Simulation summary

Compound; Symmetry; Case; Theory; Remark; Result; observed
AsAlN2; P3m1, No. 156; -; optB88-vdW; -; formation enthalpy -0.39 eV/atom; -
Nb3TaP4; C2, No. 5; +2.25% uniaxial strain along [100]; PET-OMAD-S (machine-learned potential); -; V/N 15.7 Å³/atom; -
PdAl; R-3m; on the lattice of AuAl; r²SCAN; -; "elastic constant C13 61.50 GPa; elastic constant C33 205.3 GPa; elastic constant C44 36.99 GPa; polycrystalline Poisson's ratio ν (Hill average) 0.331; isotropic aggregate V_P 4.077 km/s; transverse sound velocity v_t of the polycrystalline aggregate 2.048 km/s"; -
TiCd2SiO6; P4/mmm, No. 123; -; SevenNet-l3i5 (machine-learned potential); -; "VRH shear modulus G 81.63 GPa; Young's modulus (Voigt–Reuss–Hill average) 216.5 GPa; elastic constant C11 350.1 GPa; elastic constant C12 147.8 GPa; elastic constant C13 152.8 GPa; elastic constant C33 275.0 GPa"; -
cubic perovskite ZrCdO3; -; on the lattice of CaZrO3; MACE-MPA-0 (machine-learned potential); -; lowest ω_opt(Γ) (< 0 if imaginary) -179.1 1/cm; -
Ti2N2S; Cmc2_1, No. 36; -; PBEsol; -; V/N 17.6 Å³/atom; -
Ga3InO6; R3, No. 146; -; PBE; -; computed energy band gap 1.83 eV; (In0.25Ga0.75)2O3 (alloy): band gap = 4.55 eV (PLD film)
CuLiS; P-42m, No. 111; -; PBEsol; -; "density ρ 4.091 g/cm^3; average nearest-neighbor distance 2.374 Å; a-axis lattice constant 5.482 Å; lattice constant c 5.540 Å"; -
CuBr; -; 2D form, on the lattice of CuI; PBEsol+D3; -; valence band maximum below the vacuum level 5.16 eV; -
Al4NbTa; P2, No. 3; -; LDA; -; D(E) averaged from about 0.4 eV below to about 0.4 eV above E_F 0.750 states/eV per atom; -
24R-ZnS; -; +1% uniaxial strain along [0001]; Stillinger-Weber (force field); -; "strain energy E_s 0.382 meV atom⁻¹; tension-positive uniaxial stress 0.622 GPa"; -
LuCs3Cl3Br3; R3m, No. 160; -; PBE; -; formation enthalpy -2.12 eV/atom; -
Cu2Mn2GeSb; Pmm2, No. 25; -; PET-OMat-S (machine-learned potential); -; formation enthalpy 0.07 eV/atom; -
NbZrHfS6; P3m1, No. 156; +2.4% biaxial strain in the (0001) plane, other dimensions held; PBE+D3(BJ); -; "D(E) averaged from about 0.2 eV below to about 0.2 eV above E_F 0.321 states/eV per atom; strain energy E_s 11.83 meV atom⁻¹; average in-plane stress (σ_xx + σ_yy)/2 (tensile > 0) 3.829 GPa"; -
SiGeP2O; P2_1, No. 4; -; PBEsol; -; hole effective mass (harmonic mean over directions) 0.630 mₑ; -
wurtzite GaN; P63mc; -; PBEsol+D3(BJ); -; computed energy band gap 2.03 eV; band gap = 3.44 eV (hexagonal, 298 K)
Al4P2AsSb; Pmm2, No. 25; -1% biaxial strain in the (010) plane; PBEsol; -; "a-axis lattice constant 3.985 Å; b-axis lattice constant 8.115 Å; lattice constant c 5.625 Å; density ρ 3.347 g/cm^3; average nearest-neighbor distance 2.422 Å; shortest Al nearest-neighbour distance 2.389 Å"; -
orthorhombic PdGe; -; -; PET-OMAD-S (machine-learned potential); -; V/N 15.8 Å³/atom; volume = 15.75 Å³/atom (diffraction)
In3TeSeS; Cm, No. 8; +2% biaxial strain in the (100) plane, other dimensions held; HSE06; doubtful: the step to a band edge, which was taken from another method's bands, may not hold here; computed energy band gap 0.93 eV; -
half-Heusler BiCoZr; -; -0.75% uniaxial strain along [110]; PET-OMAD-S (machine-learned potential); -; lowest ω_opt(Γ) (< 0 if imaginary) 177.7 1/cm; -
AlInN2; P3m1, No. 156; +1.5% biaxial strain in the (0001) plane; AM05; doubtful; "one-third of the trace of the high-frequency dielectric tensor 6.532; static refractive index n(0) averaged over directions 2.556"; -
Mo2WZrN4; P2/m, No. 10; +1% biaxial strain in the (010) plane; PET-MAD-S 1.6 (machine-learned potential); -; V/N 10.7 Å³/atom; -
GaNaK2As2; Ibam, No. 72; -1% biaxial strain in the (001) plane; PBEsol; -; "a-axis lattice constant 6.634 Å; b-axis lattice constant 14.63 Å; lattice constant c 6.575 Å; density ρ 3.338 g/cm^3; average nearest-neighbor distance 2.849 Å; shortest Na nearest-neighbour distance 2.928 Å"; "GaNaK2As2 (Ibam): a = 6.733, b = 14.809, c = 6.574 Å (diffraction, on the paper's own axes); unstrained GaNaK2As2 (Ibam): density = 3.25 g/cm³ (X-ray density)"
MgCl2; -; 2D form; WC; -; valence band maximum below the vacuum level 8.08 eV; -
PbGeSSe; Pm, No. 6; -2.4% biaxial strain in the (001) plane; rev-vdW-DF2; -; V/N 24.2 Å³/atom; -
Ti2PbBaO6; P4/mmm, No. 123; -; PBE; -; computed minimum direct energy gap 1.973 eV; -
BiAsSTe2; -; 2D form, on the lattice of BiSbSTe2; PBE; doubtful; E_vac − E_CBM 4.68 eV; -
Ga5YN6; P3m1, No. 156; -; PET-MAD-S 1.6 (machine-learned potential); -; formation enthalpy -0.74 eV/atom; -
Sn3Ge3N8; R-3m, No. 166; -; PBEsol; -; computed minimum direct energy gap 0.943 eV; -
Cu6TaTi; Pmm2, No. 25; -; EAM (force field); doubtful: it relaxed to a cell whose proportions differ from the given one's by over 8%; V/N 12.9 Å³/atom; -
Ba2TiSnO6; Pmm2; -1.2% biaxial strain in the (100) plane; MACE-MPA-0 (machine-learned potential); -; V/N 13.8 Å³/atom; -
ZnNdSbO; P4/nmm, No. 129; -0.75% biaxial strain in the (001) plane; LDA; -; ε_zz (z normal to the (001) plane) 0.846 %; -